Simulation summary

CaFeNi3Ru [P6/mmm], (2+2) SL
functional: SevenNet-0 (machine-learned potential)
volume: 15 Å³/atom

In2GaAlSb4 [Cm]
functional: DFT (PBEsol)
volume: 32 Å³/atom

CuNiSiSr [P63mc]
functional: r2SCAN meta-GGA
volume: 19 Å³/atom

AlCuNSr [P4/nmm]
functional: r2SCAN meta-GGA
volume: 17 Å³/atom

Pd2AgHg [P4/mmm]
functional: DFT (PBEsol)
volume: 16 Å³/atom

In3GaTeSeS2 [Pm], 2 + 2 superlattice
functional: DFT (PBEsol)
volume: 25 Å³/atom

AsCsNaPZn2 [Pm], (2+2) SL
functional: DFT (PBEsol)
volume: 25 Å³/atom

Hg5SSeTe4Zn [P3m1], (2+2) SL
functional: vdW-DF3-opt2
volume: 32 Å³/atom

CoNb6Rh [Pm-3], (1+1) SL
functional: r2SCAN meta-GGA
volume: 17 Å³/atom

Ag2P2Sn [P-3m1]
functional: SevenNet-0 (machine-learned potential)
volume: 21 Å³/atom

LiSeSmTe [R-3m], (2+2) SL
functional: PET-OMat-S (machine-learned potential)
volume: 27 Å³/atom

BiNiRhSbSr [P4/nmm], (1+1) SL
functional: SevenNet-l3i5 (machine-learned potential)
volume: 23 Å³/atom

HfTiZr2Ta4Ge4 [P4mm], 2 + 2 superlattice
functional: DFT (PBEsol)
volume: 18 Å³/atom

CoNi3Se4 [P-43m]
functional: rVV10
volume: 19 Å³/atom

Cu4Pd3Pt3 [P2/c], (2+2) SL
functional: r2SCAN meta-GGA
volume: 14 Å³/atom

GaGeNi4Sr2 [Pmm2], (1+1) SL
functional: DFT (PBEsol)
volume: 19 Å³/atom

Ta2CoAgCu4 [Pmm2], 1 + 1 superlattice
functional: SevenNet-0 (machine-learned potential)
volume: 14 Å³/atom

NiPtAuZn [P4/mmm], 2 + 2 superlattice
functional: PET-OMat-S (machine-learned potential)
volume: 15 Å³/atom

O2Sc4TiZr [P-6m2], (1+1) SL
functional: DFT (PBEsol)
volume: 16 Å³/atom

BaO4Sr [P-1], (2+2) SL
functional: DFT (PBEsol)
remark: doubtful: two programs disagree under PBEsol
volume: 15 Å³/atom

D023 Al3Zr
functional: EAM (force field)
volume: 18 Å³/atom
experiment: volume 17.34 Å³/atom (diffraction)

IrRhGe2 [P21/c], 2 + 2 superlattice
functional: PET-MAD-S 1.6 (machine-learned potential)
volume: 16 Å³/atom

Ag2AlGaS4 [I-4], (1+1) SL
functional: r2SCAN meta-GGA
volume: 21 Å³/atom

GeMg2SnSr [P4/mmm], (2+2) SL
functional: r2SCAN meta-GGA
volume: 26 Å³/atom

AlNbRu2 [P4/mmm]
functional: revTPSS
volume: 15 Å³/atom
experiment: AlNbRu2 (Fm-3m): volume 14.43 Å³/atom (diffraction)

NbVFe [Pmmn], 2 + 2 superlattice
functional: r2SCAN meta-GGA
volume: 14 Å³/atom

HfTe8Ti2Zr [P2/m], (1+1) SL
functional: rev-vdW-DF2
volume: 28 Å³/atom

Cd2CsRbSb2 [P4mm]
functional: PET-OMAD-S (machine-learned potential)
volume: 34 Å³/atom

YSiGe [P6/mmm], 1 + 1 superlattice
functional: HSE12s
volume: 20 Å³/atom

STeU [P4/nmm]
functional: SevenNet-l3i5 (machine-learned potential)
volume: 26 Å³/atom

SSc4SeZn2 [Amm2], (1+1) SL
functional: r2SCAN meta-GGA
volume: 19 Å³/atom

BaCaSeTe [P21/m]
functional: DFT (PBEsol)
volume: 33 Å³/atom